Calculated properties

DFT (PBE) predicts that NiMnSi [Pnma] has a volume of 11.9 Å³/atom.
DFT (PBEsol) gives B2 CoFe [Pm-3m] a volume of 11.0 Å³/atom. When CoFe (Pm-3m) is measured, the volume is 11.66 Å³/atom (diffraction).
revTPSS predicts that ScBN₂ [P3m1] has a volume of 10.3 Å³/atom.
DFT (PBEsol) predicts that cementite-type Ni₃C (+1.2% uniaxial strain along [001]) has a volume of 9.0 Å³/atom.
MACE-MPA-0 (machine-learned potential) gives CuO [P6₃/mmc] (at 1 GPa) a volume of 13.1 Å³/atom. As measured, CuO (C2/c) at ambient pressure has a volume of 10.13 Å³/atom (diffraction).
rev-vdW-DF2 gives α-GeS (+1% biaxial strain in the (100) plane) a volume of 21.2 Å³/atom. Experiment gives unstrained GeS (Pnma) a volume of 20.54 Å³/atom (diffraction).
DFT (PBEsol) gives NbZr₂N₃ [P6̄] a volume of 12.2 Å³/atom.
r²SCAN+rVV10 gives TiZrPb₂O₆ [P4/mmm] (at 3 GPa) a volume of 13.1 Å³/atom.
PW91 predicts that Zn₂NaKF₆ [Fm3̄m] (-3% uniaxial strain along [001]) has a volume of 13.3 Å³/atom.
MACE-MPA-0 (machine-learned potential) gives ZnIn2O4 [Pnma] (+2.4% uniaxial strain along [100]) a volume of 13.6 Å³/atom.
MACE-MPA-0 (machine-learned potential) predicts that Fe₂BaP₂I₂ [Immm] (+0.5% uniaxial strain along [100]) (remark: doubtful: it relaxed to a cell whose proportions differ from the given one's by over 8%) has a volume of 30.2 Å³/atom.
SevenNet-l3i5 (machine-learned potential) predicts that MgOsO3 [R-3] (remark: doubtful: it relaxed to a cell whose proportions differ from the given one's by over 8%) has a volume of 11.0 Å³/atom.
GFN1-xTB (tight binding) predicts that Mo₃WS₈ [Pmm2] (remark: doubtful: it relaxed to a cell whose proportions differ from the given one's by over 8%) has a volume of 17.6 Å³/atom.
PET-OMAD-S+D3(BJ) (machine-learned potential) predicts that Cd₂STe [P3m1] (+0.5% uniaxial strain along [11-20]) has a volume of 28.3 Å³/atom.
EAM (force field) gives AlCuAg [P3m1] a volume of 15.4 Å³/atom.
DFT (PBE) predicts that NaBiF4 [R-3m] has a volume of 15.5 Å³/atom.